{"formula": "CuAuF4", "sg": "#12", "xc": "HSE06+D3(BJ)", "largest spin moment on one atom [μB]": 0.797}
{"formula": "SrWO4", "sg": "#88", "case": "at the lattice parameters of BaWO4", "xc": "TASK", "calculated band gap [eV]": 5.7}
{"formula": "Zr6IrPd", "sg": "#139", "case": "at the lattice parameters of Ti6IrPd", "xc": "DFT (PBEsol)", "phonon-limited resistivity at 300 K [μΩ cm]": 26}
{"formula": "BaMgZnGa2", "sg": "#119", "xc": "DFT (PBEsol)", "density of states within about 0.2 eV of the Fermi level [states/eV per atom]": 0.457, "shear modulus (Hill average) [GPa]": 32.54, "Young's modulus (Hill average) [GPa]": 79.34, "elastic constant C11 [GPa]": 90.94, "elastic constant C12 [GPa]": 19.38, "elastic constant C13 [GPa]": 31.22}
{"formula": "BaTlSe6I", "sg": "P-6m2", "xc": "DFT (r2SCAN)", "remark": "doubtful", "density of states within about 0.2 eV of the Fermi level [states/eV per atom]": 0.282}
{"formula": "ordered Cd0.5Hg0.5S", "sg": "#156", "xc": "PET-OMAD-S (machine-learned potential)", "lowest optical phonon at the zone centre (negative if imaginary) [cm⁻¹]": 21.17}
{"formula": "chalcopyrite AgGaS2", "sg": "I-42d", "xc": "hybrid DFT (HSE06)", "lattice constant a [Å]": 5.770, "lattice constant c [Å]": 10.46, "density [g/cm³]": 4.609, "mean distance to the nearest neighbour [Å]": 2.361, "shortest distance from S to its first shell of neighbours [Å]": 2.291, "longest distance from S to its first shell of neighbours [Å]": 2.570, "experimental value": "a = 5.763, c = 10.313 Å (chalcopyrite, single crystal, 298 K, single-crystal x-ray diffraction), density = 4.72 g/cm³ (chalcopyrite, X-ray)"}
{"formula": "NbIr3", "sg": "#221", "case": "+2% axial strain in the [110] direction", "xc": "DFT (r2SCAN)", "density [g/cm³]": 18.55, "mean distance to the nearest neighbour [Å]": 2.753, "shortest distance from Ir to its first shell of neighbours [Å]": 2.753, "longest distance from Ir to its first shell of neighbours [Å]": 2.812, "mean transverse strain [%]": -0.437, "experimental value": "unstrained NbIr3 (L12, Pm-3m): density = 18.8 g/cm³"}
{"formula": "ordered In0.75Al0.25Sb0.5As0.5", "sg": "#160", "case": "(0001) plane strained biaxially by +2.4%", "xc": "optB86b-vdW", "calculated band gap [eV]": 0.0}
{"formula": "ordered Mg0.75Cd0.25O", "sg": "#166", "xc": "DFT (LDA)", "lowest optical phonon at the zone centre (negative if imaginary) [cm⁻¹]": 121.2}
{"formula": "Al3BP3As", "sg": "#25", "case": "(001) plane strained biaxially by +0.5%", "xc": "DFT (PBEsol)", "volume [Å³ per atom]": 19}
{"formula": "In2S2Se", "sg": "R-3m", "xc": "DFT (LDA)", "bulk modulus [GPa]": 46}
{"formula": "ordered In0.5Al0.5N", "sg": "#166", "case": "under 6 GPa pressure", "xc": "DFT (r2SCAN)", "lowest optical phonon at the zone centre (negative if imaginary) [cm⁻¹]": 201.5, "lattice thermal conductivity across the c axis at 300 K [W/(m K)]": 17.31}
{"formula": "Mg3Y3AuSi2", "sg": "#189", "xc": "PET-OMat-S (machine-learned potential)", "bulk modulus [GPa]": 74}
{"formula": "In2Si2O7", "sg": "C2/m", "xc": "optB86b-vdW", "calculated band gap [eV]": 2.8}
{"formula": "Zr4PtCu", "sg": "Cmmm", "xc": "hybrid DFT (HSE06)", "lowest optical phonon at the zone centre (negative if imaginary) [cm⁻¹]": 59.96}
{"formula": "MoAgNi2", "sg": "#119", "case": "at the lattice parameters of MoRuNi2", "xc": "DFT (r2SCAN)", "magnetic moment [μB per atom]": 0.0}
{"formula": "tetragonal Cu2CdGeSe4", "case": "(001) plane strained biaxially by -1.2%", "xc": "DFT (r2SCAN)", "strain normal to the (001) plane [%]": 1.623}
{"formula": "ordered In0.5Al0.25Ga0.25Se", "sg": "#5", "xc": "DFT (LDA)", "volume [Å³ per atom]": 25}
{"formula": "BiSeO", "sg": "#139", "xc": "DFT (PBEsol)", "elastic constant C33 [GPa]": 114.2, "elastic constant C44 [GPa]": 5.36, "Poisson's ratio (Hill average)": 0.381}
{"formula": "AgBS2", "sg": "#12", "case": "at the lattice parameters of AgBSe2", "xc": "DFT (r2SCAN)", "density of states within about 0.2 eV of the Fermi level [states/eV per atom]": 0.435}
{"formula": "Zn3In2O6", "sg": "#160", "xc": "hybrid DFT (HSE06)", "calculated band gap [eV]": 2.3, "experimental value": "Zn3In2O6 (lamellar, wurtzite-type ZnO slabs interspersed with InO3 lamella, R-3m): band gap = 2.6 eV"}
{"formula": "YPb2BiO6", "sg": "#12", "case": "at the lattice parameters of YPb2SbO6", "xc": "hybrid DFT (HSE06)", "calculated smallest direct gap [eV]": 2.979}
{"formula": "Sn3Se4Te2", "sg": "#156", "xc": "rVV10", "density of states within about 0.2 eV of the Fermi level [states/eV per atom]": 0.377}